Computed values

At the r2SCAN+SOC level, ordered In₀.₅Ga₀.₂₅Al₀.₂₅Te [C2] (remark: The undoped crystal's own electrons and holes change the coefficient by 10 μV/K or more up to 10¹⁹ per cm³ at 600 K and up to 10²⁰ at 900 K, and the second set's often at heavier doping and lower temperature too. Those values, of which some even have their sign reversed, hang on the gap, and on giving electrons and holes the same relaxation time. r2SCAN usually makes a gap too narrow. HSE06 gives these bands a gap of 0.70 eV) shows a relaxation-time-normalized electrical conductivity of the undoped crystal along its most conductive axis at 300 K of 0.0010 ×10¹⁸ per Ω m s, a relaxation-time-normalized electrical conductivity of the undoped crystal along its most conductive axis at 600 K of 0.34 ×10¹⁸ per Ω m s, a relaxation-time-normalized electrical conductivity of the undoped crystal along its most conductive axis at 900 K of 2.9 ×10¹⁸ per Ω m s, a relaxation-time-normalized conductivity at 300 K (undoped, second-highest principal value) of 0.00028 ×10¹⁸ per Ω m s, a relaxation-time-normalized conductivity at 600 K (undoped, second-highest principal value) of 0.079 ×10¹⁸ per Ω m s and a relaxation-time-normalized conductivity at 900 K (undoped, second-highest principal value) of 0.65 ×10¹⁸ per Ω m s.
According to DFT (r2SCAN), Sr₅Au₂O₈ [I4/mmm] has an optical dielectric constant of 4.27, a phonon contribution to the static permittivity of 8.92, a refr. index of 2.07, a linear birefringence of 0.152, a reflectance in the transparent region below the gap of 0.121 and an electronic dipole polarizability of 28.1 Å³ per formula unit.
At the r2SCAN+rVV10 and r2SCAN level, ZnGa₂Te₂S₂ [P1] shows a band center of the strongest IR absorption of 317 cm⁻¹, an intensity of the strongest infrared line of 424 km/mol, a total integrated IR intensity of 1967 km/mol and a wavenumber of the highest-lying longitudinal polar phonon of 362 cm⁻¹.
At the DFT (r2SCAN) level, NdScO3 [Pnma] (remark: without LO-TO splitting) shows an ω_max(Γ) of 669 cm⁻¹. In the lab, NdScO3 (Pnma) shows a highest zone-centre phonon of 667 cm⁻¹ (295 K, polarized Raman).
At the HSE06+SOC level, n-type conduction in BiRhSe [P2₁3] shows a largest ratio of power factor to scattering time at 300 K of 18 ×10¹⁰ W/(m K² s), a largest ratio of power factor to scattering time at 600 K of 53 ×10¹⁰ W/(m K² s) and a largest ratio of power factor to scattering time at 900 K of 87 ×10¹⁰ W/(m K² s).
At the DFT (r2SCAN) level, LaAs₂P [Pm] (at T = 300 K) (remark: metallic, and in good metals electrons carry most of the heat; the lattice part leaves out scattering by electrons, so may be too high) shows a κph of 5.6 W m-1 K-1, a lattice thermal conductivity κ_pure of isotopically pure material of 5.6 W m-1 K-1, a lattice thermal conductivity including grain-boundary scattering (100 nm grains) of 3.9 W m-1 K-1, a phononic thermal diffusivity of 3.4 mm²/s, a ρc_v of 1.64 MJ/(m³ K) and a mode-heat-capacity-weighted average anharmonic linewidth as a percentage of frequency of 1.0.
At the r2SCAN+rVV10 level, ZrSeS [P21/m] (at 600 K) shows a median phonon group velocity (heat-carrying modes, κ_max direction) of 2.5 km s⁻¹ and a median τ of heat-carrying phonons along the κ_max direction of 7.5 ps.
According to r2SCAN+U, AlVSbO₆ [P4₂nm] has a ΔHf of -2.4 eV per atom.
According to hybrid DFT (HSE06), V₂O₅ [P2₁/c] has an optical dielectric constant of 4.02, a refr. index of 2.00, a linear birefringence of 0.258, a reflectance in the transparent region below the gap of 0.112 and an electronic dipole polarizability of 11.7 Å³ per formula unit. Experiment gives V2O5 (Pmmn) an electronic permittivity of 4 and a refractive index of 2.42.
At the r2SCAN+SOC level, stannite-type CuZn₂InSe₄ (remark: The undoped crystal's own electrons and holes change the coefficient by 10 μV/K or more up to 10¹⁸ per cm³ at 600 K and up to 10¹⁹ at 900 K, and the second set's often at heavier doping and lower temperature too. Those values, of which some even have their sign reversed, hang on the gap, and on giving electrons and holes the same relaxation time. r2SCAN usually makes a gap too narrow. HSE06 gives these bands a gap of 1.37 eV) shows a ni at 600 K of 2.9e+16 per cm³ and a ni at 900 K of 5.4e+17 per cm³.
At the r2SCAN+U level, Ba2MnO4 [I4/mmm] shows an upper limit of the phonon spectrum of 645 cm⁻¹, a maximum longitudinal phonon frequency at the Gamma point of 563 cm⁻¹, an average phonon frequency of 276 cm⁻¹, a Debye temperature from the mean lattice vibrational frequency of 530 K, a width of the largest phonon bandgap of 0 cm⁻¹ and a ZPE of 51.4 meV per atom.
According to DFT (r2SCAN), Sr2AuN [Cmcm] has a mean Sr on-site force constant of 92 N/m, a mean Au on-site force constant of 31 N/m and a mean N on-site force constant of 86 N/m.